Simulation summary

TaSiC2(11-20) (R3m), 4.8 Å thick layer / PET-OMat-S (machine-learned potential) / surface energy per unit area: 1.9 J m⁻²
wurtzite GaAs(10-10) (P63mc), 13.7 Å thick layer / SCAN / electron affinity: 4.0 eV; vs measured: GaAs (cubic, F-43m): electron affinity 4.07 eV
Sc3InN4 (P2/c) / TPSS (remark: doubtful: it includes the strain energy of another functional's geometry) / heat of formation: -1.4 eV atom⁻¹
SnSTe (P3m1), atomically thin sheet, 4 ML / PBEsol+D3 / electron work function: 5.0 eV
Mg2SnO4 (Pbam) / MACE-MPA-0 (machine-learned potential) / heat of formation: -2.4 eV atom⁻¹
PtNi3Al4 (Cmmm) / PET-OMat-S (machine-learned potential) (remark: without LO-TO splitting) / highest phonon wavenumber at q = 0 (without LO–TO splitting): 369 cm⁻¹
zinc-blende GaN (F-43m) / RPBE / volume per atom: 12 Å3/atom; vs measured: GaN (P63mc): volume 11.52 Å³/atom (diffraction)
alpha-PbO (P4/nmm), sheet, 1 layer / rev-vdW-DF2 / calculated minimum direct energy gap: 2.514 eV; vs measured: bulk PbO (P4/nmm): smallest direct gap 2.84 eV (300 K, optical absorption)